Crystal; Space group; System; observed; Functional; Result
stishovite (SiO2); #136; (100) face, 10.5 Å thin film; bulk SiO2 (P42/mnm): optical gap = 8.75 eV (single crystal, 290 K, optical absorption threshold); HSE06@PBE; calculated smallest direct gap 6.686 eV
HfTaNbC3; #156; -; -; r²SCAN; "lattice constant a 3.201 Å; lattice constant c 7.823 Å"
3R-InCuO2; -; -; -; HSE06+D3(BJ); calculated smallest direct gap 2.469 eV
GaB2N2As(010); #8; 7.5 Å thin film; -; LDA; surface energy 0.59 J/m2
ordered AgAsS1.5Se1.5; #8; -; -; LDA; volume 20.9 Å³/atom
HfSn2S5Se; #8; isolated sheet, 2L; -; rev-vdW-DF2; hole mass (harmonic mean over directions) 0.385 m_e
IrAl3(11-20); #166; 8.6 Å thin film; -; r²SCAN; "mean distance to the nearest neighbour 2.567 Å; distance between the film's outermost nuclei 7.193 Å; shortest distance between two atoms 2.439 Å"
In2NP; P3m1; (11-20) surface, 7.8 Å film; -; LDA; electron affinity 4.92 eV